Compound, Symmetry, System, Functional, Mean atomic volume [Å^3/atom], experiment
Sc4InYN6 (scandium indium yttrium nitride), Cm, -, DFT-PBEsol, 12.0, -
rock-salt GaN, Fm-3m, -, DFT-PBEsol, 9.4, GaN (P63mc): volume 11.52 Å³/atom (diffraction)
LaHfNO2, Pmma, -, SevenNet-l3i5 (machine-learned potential), 14.3, -
WMoN2, Pmm2, +1.5% biaxial strain in the (010) plane, DFT-PBE, 10.5, -
Mg2O6SiTi, R3, +3% [0001] uniaxial strain, rigid-ion Morse (force field), 10.1, -
AlBN2, P-4m2, (110)-plane biaxial strain: +1%, MACE-MPA-0 (machine-learned potential), 8.2, -
Mn5NiSnGe (manganese nickel tin germanide), Amm2, -0.5% [001] uniaxial strain, MACE-MPA-0 (machine-learned potential), 13.3, -
intermetallic PdNiIn3, P3m1, -1.5% [0001] uniaxial strain, PET-OMAD-S (machine-learned potential), 18.4, -